Simulation summary

DFT (PBE) gives La2ScAlO6 [P4/mmm] a volume of 12.4 Å^3/atom.
DFT-LDA predicts that PbSnSeTe [R3m, rhombohedral] (-3.6% [0001] uniaxial strain) has a volume of 28.4 Å^3/atom.
MACE-MPA-0 (machine-learned potential) gives GeInSbSe4 [I-4m2] a volume of 26.0 Å^3/atom.
PET-OMat-S (machine-learned potential) predicts that ordered Cd0.5Mg0.25Zn0.25Te [Aem2, orthorhombic] has a volume of 34.1 Å^3/atom.
DFT (PBEsol) gives AlCo [C2/m] a volume of 12.4 Å^3/atom.
DFT (PBEsol) gives NiMn3Li4O8 [R-3m, rhombohedral] (remark: not the ground state) a volume of 8.2 Å^3/atom.
PET-OMat-S (machine-learned potential) gives Al3Rh [Pm-3m, cubic] a volume of 14.5 Å^3/atom.
In experiments on unstrained WSi2 (I4/mmm), the volume is 13.48 Å³/atom (diffraction). MACE-MPA-0+D3(BJ) (machine-learned potential) predicts that hexagonal WSi2 [P6222] (-3% biaxial strain in the (0001) plane) has a volume of 12.7 Å^3/atom.
SevenNet-0 (machine-learned potential) predicts that SrSe2 [I4/mcm, tetragonal] has a volume of 28.5 Å^3/atom.
DFT (PBE) predicts that Mn6YGe6 [P6/mmm, hexagonal] has a volume of 14.6 Å^3/atom.
Experimentally, ZnO (P63mc) has a volume of 11.90 Å³/atom (293 K, diffraction). DFT (PBE) predicts that ZnO (zinc oxide) [P6422, hexagonal] has a volume of 11.1 Å^3/atom.
DFT (PBEsol) predicts that VCoSr2O6 [P4/mmm, tetragonal] has a volume of 10.9 Å^3/atom.